SbPN2Cl4 (Cm), on the lattice of BiPN2Cl4
functional: HSE06@PBE
computed direct band gap: 3.898 eV

VSO5 (Pnma)
functional: PBE
volume: 13.3 A^3/atom
experiment: volume 11.70 Å³/atom (292 K, diffraction)

PdP2 (C2/c)
functional: TPSS
remark: doubtful: it includes the strain energy of another functional's geometry
ΔEf: -0.37 eV per atom

TaNbMo2P4 (Amm2), (001) plane strained biaxially by +3%
functional: r2SCAN
volume: 15.7 A^3/atom